Within SG4, the (11-20) surface of BaCu in R-3m (8.7 Å film) is found to have a work function of 2.39 eV. As measured, BaCu (P63/mmc) has a work function of 2.5 eV.
The (010) surface of Ni5Si2 in Cccm (11.0 Å film) was studied in HSE03, where its work function equals 4.28 eV.
Within r²SCAN+SOC, the (101) surface of ScZrTe in P4/nmm (10.9 Å film) is found to have a work function of 3.16 eV.
The (001) facet of rock-salt NpN (9.6 Å thick layer) was studied in HISS (remark: doubtful: this k-mesh is coarse for a metal), where its work function equals 2.16 eV.